DFT results

compound & space group & theory & result & observed \\
\hline
In3AsSe6 & Pm & r2SCAN+rVV10 & calculated lowest direct bandgap 0.99 eV & - \\
CuIn₂PS₂ & No. 119 & HSE06 & calculated lowest direct bandgap 1.04 eV; calculated electronic band gap E_g with SOC included 1.04 eV; ρ 4.69 g/cc; energy relative to the most stable decomposition products 15 meV per atom & - \\
YScN₂ & No. 166 & HSE06 & calculated lowest direct bandgap 1.70 eV; calculated electronic band gap E_g with SOC included 0.93 eV; ρ 5.21 g/cc; energy relative to the most stable decomposition products 58 meV per atom & - \\
AlI₃Cl₆ & No. 2 & HSE06 & calculated lowest direct bandgap 2.52 eV & - \\
Pb2Nb2O7 & Cmc21 & HSE06 & calculated lowest direct bandgap 4.05 eV; calculated electronic band gap E_g with SOC included 3.75 eV; ρ 7.49 g/cc; energy relative to the most stable decomposition products 16 meV per atom & - \\
CaLa2S4 & I-42d & HSE06 & calculated lowest direct bandgap 3.10 eV; calculated electronic band gap E_g with SOC included 3.03 eV & CaLa2S4 (Th3P4 type, I-43d): band gap 2.7 eV (powder) \\
Li₂Cu₂ZrSe₄ & No. 12 & HSE06 & calculated lowest direct bandgap 0.54 eV & - \\
SrAu₂SnSe₄ & No. 23 & HSE06 & calculated lowest direct bandgap 2.13 eV; calculated electronic band gap E_g with SOC included 1.86 eV; ρ 6.42 g/cc; energy relative to the most stable decomposition products -5 meV per atom & - \\
BaS₃ & No. 113 & HSE06 & calculated lowest direct bandgap 2.47 eV; calculated electronic band gap E_g with SOC included 2.45 eV & BaS3 (P-421m): optical gap 2.6 eV (give or take 0.1, at room temperature, from a Tauc plot of transmittance, on a polycrystalline film) \\
Ga₂Ge₂O₇ & No. 15 & HSE06 & calculated lowest direct bandgap 4.79 eV; calculated electronic band gap E_g with SOC included 4.79 eV & - \\
Cu2GaBSe4 & I-4 & HSE06 & calculated lowest direct bandgap 2.17 eV; calculated electronic band gap E_g with SOC included 2.11 eV & - \\
Ba₂Cu₂CoO₂S₂ & No. 139 & HSE06 & calculated lowest direct bandgap 2.36 eV & - \\
Ca₄ZnO₅ & No. 166 & HSE06 & calculated lowest direct bandgap 4.96 eV & - \\
Hg₃BeSe₄ & No. 121 & r2SCAN & calculated lowest direct bandgap 0.29 eV & - \\
AlSiS & No. 166 & HSE06 & calculated lowest direct bandgap 2.16 eV & - \\
AuSiP & No. 160 & HSE06 & calculated lowest direct bandgap 1.58 eV; calculated electronic band gap E_g with SOC included 1.27 eV & - \\